Calculated properties

AgZnAsSe₄ (space group I-4, #82) / SevenNet-l3i5 (machine-learned potential) / cell volume per atom 25.3 Å^3/atom
ordered CdSe₀.₅S₀.₅ (space group P3m1, #156), superlattice period 2 + 2 / Stillinger-Weber (force field) / cell volume per atom 26.2 Å^3/atom
LaGaOSe₂ (space group Pbcm, #57) / BEEF-vdW / cell volume per atom 21.1 Å^3/atom
Ga₂BP₃ (space group Cmc2₁, #36), ε_[010] = +0.75%, uniaxial / DFT (PBEsol) / cell volume per atom 16.8 Å^3/atom
ZrTe₂S (space group P2₁/m, #11) / r2SCAN+D3(BJ) / cell volume per atom 26.6 Å^3/atom
ordered W₀.₃₇₅Mo₀.₆₂₅ (space group P-4m2, #115) / EAM (force field) / cell volume per atom 15.8 Å^3/atom
KIrTe2 (space group P-3m1) / LDA+SOC / cell volume per atom 26.8 Å^3/atom
intermetallic Au₂Cd (space group Immm, #71) / DFT (PBEsol) / cell volume per atom 17.8 Å^3/atom
indium silicide (InSi₂) (space group R-3m, #166) / DFT (r2SCAN) / cell volume per atom 21.2 Å^3/atom
Rb₃K₃Hg₃Te₂Se (space group Imm2, #44) / DFT (PBEsol) / cell volume per atom 34.6 Å^3/atom
In₃AlAsP₃ (space group Pmm2, #25) / DFT (PBEsol) / cell volume per atom 24.7 Å^3/atom
In2PbGeTe2 (space group Cm) / optPBE-vdW / cell volume per atom 36.8 Å^3/atom
intermetallic Ti₄RhCu₃ (space group P4mm, #99) / revTPSS / cell volume per atom 14.1 Å^3/atom
intermetallic CaNi₂InZn₂ (space group P-3m1, #164) / DFT (r2SCAN) / cell volume per atom 17.4 Å^3/atom
GaIn₂BP₄ (space group Pm, #6) / DFT-LDA / cell volume per atom 19.5 Å^3/atom
Ti₂NP (space group P6₃/mmc, #194) / DFT-LDA / cell volume per atom 11.6 Å^3/atom
YFeB (space group P4/nmm) / r2SCAN+rVV10 / cell volume per atom 15.7 Å^3/atom
In2AlP2Sb (space group P3m1) / PBEsol+D3(BJ) / cell volume per atom 25.5 Å^3/atom
strontium copper bismuth selenide (SrCuBiSe₃) (space group P2₁/m, #11) / DFT (PBEsol) / cell volume per atom 25.7 Å^3/atom
PNO₂H₆ (space group C2/m, #12) / DFT-LDA / cell volume per atom 7.6 Å^3/atom; vs expt.: PNO2H6 (Cmme): volume = 8.51 Å³/atom (diffraction)
Mg3Zn5S7Se (space group P3m1) / r2SCAN+SOC / cell volume per atom 21.1 Å^3/atom
calcium tin oxide (CaSnO₃) (space group Cmcm, #63) / rigid-ion Morse (force field) / cell volume per atom 12.2 Å^3/atom; vs expt.: CaSnO3 (Pm-3m): volume = 10.97 Å³/atom (diffraction)
Ti₂Ni₂Cu₂InAl (space group P-4m2, #115) / BEEF-vdW / cell volume per atom 14.2 Å^3/atom
LaIrSiO (space group P4/nmm, #129) / DFT (r2SCAN) / cell volume per atom 16.5 Å^3/atom
BiSb₃O₈ (space group C2, #5), (001) biaxial strain, ε = +3% / DFT (PBEsol) / cell volume per atom 13.3 Å^3/atom
barium calcium bismuth fluoride (BaCaBiF) (space group P4/nmm, #129) / SCAN+rVV10 / cell volume per atom 29.9 Å^3/atom
Mg3VO4 (space group P2/c) / PET-OMat-S (machine-learned potential) / cell volume per atom 10.0 Å^3/atom
ordered Mg₀.₂₅Zn₀.₇₅O (space group P-4m2, #115) / SevenNet-l3i5 (machine-learned potential) / cell volume per atom 12.3 Å^3/atom
moganite (SiO₂), (010) biaxial strain, ε = +0.5% / non-SCC DFTB (tight binding) / cell volume per atom 12.7 Å^3/atom; vs expt.: unstrained SiO2 (C2/c): volume = 12.67 Å³/atom (298 K, diffraction)
YVOSe₂ (space group C2/m, #12), P = 10 GPa / DFT (PBEsol) / cell volume per atom 15.8 Å^3/atom
AlGa₃P₂Sb₂ (space group C2, #5), (100) biaxial strain, ε = -1% / DFT-LDA / cell volume per atom 23.2 Å^3/atom
tetradymite-type Sb₂SeTe₂ / r2SCAN+D3(BJ) / cell volume per atom 30.9 Å^3/atom; vs expt.: volume = 30.32 Å³/atom (302 K, diffraction)